Calculated properties

According to PBE0, Mg2S4Si (space group P-3m1, No. 164) has a calculated lowest direct band-gap energy E_dir of 4.093 eV.
According to BEEF-vdW, scheelite-type CaMoO4 (+1.6% equibiaxial strain in (100), other strain components zero) has a calculated lowest direct band-gap energy E_dir of 3.406 eV. Measurements on unstrained CaMoO4 (tetragonal scheelite, I41/a) find a band gap of 4.5 eV (single crystal, optical absorption).
At the DFT-HSE06 level, CsF2I (space group P6_3/mmc, No. 194) shows a calculated lowest direct band-gap energy E_dir of 3.914 eV, a C11 of 15.57 GPa, a C12 of 8.06 GPa, a C13 of 9.46 GPa, a C33 of 16.13 GPa and a C44 of -0.29 GPa.
At the GW (G0W0@r2SCAN) level, ordered GeSe0.75Te0.25 (space group Pm, No. 6) (+1.6% [010] uniaxial strain) shows a calculated lowest direct band-gap energy E_dir of 1.128 eV.
According to TPSS, Hg2Pb3S4Te (space group Imm2, No. 44) (in the unit cell of Cd3Hg2S4Te) has a calculated lowest direct band-gap energy E_dir of 0.717 eV.
At the DFT-HSE06 level, AgCuGeS3 (space group Cm, No. 8) ((001) plane strained biaxially by -0.75%) shows a calculated lowest direct band-gap energy E_dir of 0.704 eV.
At the HSE03 level, Ruddlesden-Popper Sr2TiO4 (space group I4/mmm) (+4.5% uniaxial strain along [110], other dimensions held) shows a calculated lowest direct band-gap energy E_dir of 3.230 eV.
According to GW (G0W0@PBEsol), GeInTe3 (space group P-31m, No. 162) has a calculated lowest direct band-gap energy E_dir of 1.053 eV.
According to DFT-HSE06, KNaZn3O4 (space group Cm) has a calculated lowest direct band-gap energy E_dir of 2.828 eV.
According to GLLB-SC, AlGaS2Se (space group Cmc2_1, No. 36) has a calculated lowest direct band-gap energy E_dir of 4.016 eV.
At the DFT-HSE06 level, brownmillerite-type In2O5Sr2 shows a calculated lowest direct band-gap energy E_dir of 2.300 eV.
At the evGW@r2SCAN level, Cu2InTe4Y (space group P2/m, No. 10) shows a calculated lowest direct band-gap energy E_dir of 0.294 eV and a median energy of optical excitations of 3.235 eV.